1. Pb<sub>3</sub>HgSeTe<sub>3</sub> [Amm2]: PBEsol heat of formation -0.30 eV atom⁻¹
2. Pt<sub>3</sub>Sn<sub>2</sub>Pb [R32]: r²SCAN+SOC heat of formation -0.45 eV atom⁻¹
3. VRh<sub>3</sub>Ga<sub>2</sub> [P4/mmm]: LDA (remark: doubtful: it includes the strain energy of another functional's geometry) heat of formation -0.59 eV atom⁻¹
4. NbRu<sub>7</sub> [Fmm2]: HSE06 (remark: doubtful: it includes the strain energy of another functional's geometry) heat of formation -0.12 eV atom⁻¹
5. V2AlC [R3m]: HSE06 (remark: doubtful: it includes the strain energy of another functional's geometry) heat of formation -0.63 eV atom⁻¹ [lab value: V2AlC (P63/mmc): formation enthalpy -188.3 kJ/mol (298 K, from measured equilibrium temperature)]
6. KRbAgRhF6 [F-43m]: r²SCAN+D3(BJ) heat of formation -2.26 eV atom⁻¹
7. Pt<sub>10</sub>PdAu [C2/m]: HSE06 heat of formation 0.00 eV atom⁻¹
8. MoNiSi<sub>2</sub> [P4/nmm]: LDA (remark: doubtful: it includes the strain energy of another functional's geometry) heat of formation -0.56 eV atom⁻¹